First-principles data

Crystal, Space group, Method, Average volume per atom [Å3/atom], experiment
Mg₆SiSn₂, No. 71, GGA-PBEsol, 24.0, -
Ti2CTe2, I4/mmm, rVV10, 23.0, -
Mg₃CdZn₂O₆, No. 1, SevenNet-l3i5+D3(BJ) (machine-learned potential), 12.7, -
SnGe, No. 216, PW91, 29.8, -
CsCl-type MgLa, -, MACE-MPA-0 (machine-learned potential), 31.2, volume 31.05 Å³/atom (diffraction)
CsCl-type CsBr, -, MS2, 40.6, -
RbBiF₄, No. 166, SevenNet-0 (machine-learned potential), 18.9, -
YGaSe3, P3m1, PBE+D3(BJ), 26.1, -
Ba₂HfZrS₃O₃, No. 65, SevenNet-0 (machine-learned potential), 20.4, -
MgO, No. 216, r2SCAN meta-GGA, 11.9, "MgO (Fm-3m): volume 9.28 Å³/atom (77 K, diffraction)"
TiVGeSi₃, No. 21, PET-OMat-S (machine-learned potential), 14.0, -
AlInGa₂S₆, No. 146, GGA-PBEsol, 18.8, -
MgCO₃, No. 62, GGA-PBE, 9.9, MgCO3 (R-3c): volume 9.32 Å³/atom (diffraction)
HfZr3Se8, P-3m1, PBE+D3(BJ), 24.3, -
TaNbSb₂, No. 44, PET-OMat-S (machine-learned potential), 21.6, -
Rb₂SiBrI₅, No. 107, r2SCAN meta-GGA, 39.9, -
BaLaBi, No. 44, GGA-PBE, 39.4, -
Ga₅AsSb₄, No. 82, MACE-MPA-0 (machine-learned potential), 28.5, -
TiNbCN, No. 160, PET-OMAD-S (machine-learned potential), 10.2, -
Ca₆Ag₆SbAsP₄, No. 174, GGA-PBEsol, 20.2, -
MgCdTeSe, No. 24, PBE+D3, 30.9, -
BaSrHfTiO₆, No. 82, SevenNet-0 (machine-learned potential), 13.6, -
Cs2Pb2Br3Cl3, Fmmm, GGA-PBEsol, 37.8, -
Bi2Sb2SeTe5, C2/m, PET-MAD-S 1.6+D3(BJ) (machine-learned potential), 33.0, -